Simulation summary

compound & space group & case & functional & remark & result & experimental value \\
\hline
3R-WS$_{2}$ & - & Sb substitutional on S (SbS) (site 1 of 2), 7.14% Sb-doped & PBE+D3(BJ) & - & lattice constant a 3.184 Å; lattice constant c 18.13 Å; mean distance from the doped site to its 3 nearest neighbours 2.730 Å; change in volume per atom 1.714 % & - \\
Cu2PbO2 & C2/c & Zn substituting for Cu (site 2 of 2), 25% Zn & PBE & - & lattice constant a 8.362 Å; lattice constant b 8.309 Å; lattice constant c 6.145 Å; change in volume per atom 1.473 % & - \\
Ta & Im$\bar{3}$m, no. 229 & - & PBEsol & - & lattice constant a 3.283 Å; density 16.98 g/cm³; mean distance to the nearest neighbour 2.843 Å; mean distance from Ta to its 8 nearest neighbours 2.843 Å & a = 3.306 Å (cubic, powder), density 16.6 g/cm³ (bulk) \\
In$_{2}$AlAs$_{3}$ & Cc, no. 9 & - & PBE & - & lattice constant a 7.376 Å; lattice constant b 12.79 Å; lattice constant c 7.372 Å; density 4.871 g/cm³; mean distance to the nearest neighbour 2.546 Å; β of the conventional cell 109.3 ° & - \\
HfWN$_{2}$ & P$\bar{6}$m2, no. 187 & O substitutional on N (ON), 1 in every 18 substituted & PBE & - & lattice constant a 2.976 Å; lattice constant c 5.730 Å; mean distance from the doped site to its 7 nearest neighbours 2.353 Å; change in volume per atom 0.290 % & - \\
BaNaP$_{6}$ & Cm, no. 8 & Hf substitutional on Na (HfNa), 1 in every 4 substituted & PBE & - & lattice constant a 9.285 Å; lattice constant b 7.236 Å; lattice constant c 6.143 Å; mean distance from the doped site to its 4 nearest neighbours 2.653 Å; change in volume per atom 0.197 % & - \\
TaMn$_{2}$Al & Fm$\bar{3}$m, no. 225 & - & PBEsol & - & lattice constant a 5.924 Å; density 10.15 g/cm³; mean distance to the nearest neighbour 2.565 Å; shortest distance between two atoms 2.565 Å & - \\
HfNb$_{5}$N$_{6}$ & P$\bar{6}$m2, no. 187 & - & PBEsol & - & lattice constant a 2.978 Å; lattice constant c 16.49 Å & - \\
CoPtAuCu & Pmm2, no. 25 & - & PBE & - & lattice constant a 2.786 Å; lattice constant b 3.670 Å; lattice constant c 5.594 Å; density 14.94 g/cm³; mean distance to the nearest neighbour 2.637 Å; shortest distance between two atoms 2.608 Å & - \\
Mo3AlC2 & P63/mmc & Pb substituting for Al, 12.5% Pb & r2SCAN & doubtful: the cells may differ in a second way, such as a distortion that only some of them made, so their differences needn't come from the stated change & lattice constant a 3.067 Å; lattice constant c 18.47 Å; mean distance from the doped site to its 12 nearest neighbours 3.010 Å; change in volume per atom 0.958 % & - \\
galena (PbS) & - & - & PBEsol & - & lattice constant a 5.897 Å & a = 5.936 Å (galena) \\
Al$_{2}$PSb & R3m, no. 160 & - & PBEsol & - & lattice constant a 4.106 Å; lattice constant c 20.24 Å; density 3.484 g/cm³; mean distance to the nearest neighbour 2.450 Å; mean distance from P to its 4 nearest neighbours 2.441 Å & - \\
Ca$_{2}$WMoO$_{8}$ & I$\bar{4}$, no. 82 & - & PBE & - & lattice constant a 5.292 Å; lattice constant c 11.53 Å; density 5.016 g/cm³; mean distance to the nearest neighbour 1.909 Å; mean distance from Ca to its 8 nearest neighbours 2.486 Å & - \\
LiAgO & I4/mmm, no. 139 & - & PBE & - & lattice constant a 9.278 Å; lattice constant c 3.815 Å; density 5.291 g/cm³; mean distance to the nearest neighbour 1.999 Å; mean distance from O to its 6 nearest neighbours 2.049 Å & - \\
MnNiP & P$\bar{6}$2m, no. 189 & - & PBE & - & lattice constant a 5.858 Å; lattice constant c 3.457 Å & - \\
alpha-MoO3 & Pnma & - & rev-vdW-DF2 & - & lattice constant a 14.14 Å; lattice constant b 3.703 Å; lattice constant c 3.902 Å; density 4.680 g/cm³; mean distance to the nearest neighbour 1.770 Å; mean spacing of the layers 7.069 Å & a = 13.86, b = 3.697, c = 3.962 Å (diffraction, on the paper's own axes), density 4.692 g/cm³ (orthorhombic) \\